Calculations on chalcopyrite lithium indium telluride with DFT (PBEsol) yield an average volume per atom of 32.4 Å3/atom.
With r2SCAN meta-GGA, we obtain for HgAl2C2 [P-3m1] an average volume per atom of 13.2 Å3/atom.
Calculations on B2NP [I-42d] (+1% biaxial strain in the (110) plane) with SevenNet-0 (machine-learned potential) yield an average volume per atom of 8.5 Å3/atom.
When unstrained ZnTe (F-43m) is measured, the volume is 28.22 Å³/atom (diffraction). Calculations on ZnTe [F-43m] (-1.2% biaxial strain in the (001) plane) with Stillinger-Weber (force field) yield an average volume per atom of 28.1 Å3/atom.
As measured, AuIn2 (Fm-3m) at ambient pressure has a volume of 22.91 Å³/atom (diffraction). Calculations on AuIn2 [Fm-3m] (at 2 GPa) with DFT (PBEsol) yield an average volume per atom of 22.6 Å3/atom.
With r2SCAN meta-GGA, we obtain for Al2PAs [R-3m, No. 166] an average volume per atom of 17.1 Å3/atom.
With DFT (PBE), we obtain for WRuCuAl5 [P4/mmm] an average volume per atom of 14.4 Å3/atom.
Calculations on Na2LiSb [P6_3mc, No. 186] with DFT (PBEsol) yield an average volume per atom of 25.9 Å3/atom.
As measured, Ag (Fm-3m) has a volume of 17.06 Å³/atom (diffraction). With revPBE, we obtain for fcc silver an average volume per atom of 18.2 Å3/atom.
As measured, Al2Cu (I4/mcm) has a volume of 14.96 Å³/atom (diffraction). Calculations on Al2Cu [Immm, No. 71] with DFT-LDA yield an average volume per atom of 13.8 Å3/atom.
In experiments on PdTe2 (P-3m1), the volume is 23.90 Å³/atom (113 K, diffraction). With PET-OMAD-S (machine-learned potential), we obtain for PdTe2 [P-3m1] an average volume per atom of 23.8 Å3/atom.
When MgLa (Pm-3m) is measured, the volume is 31.29 Å³/atom (diffraction). With r2SCAN meta-GGA, we obtain for B2 MgLa [Pm-3m] an average volume per atom of 31.5 Å3/atom.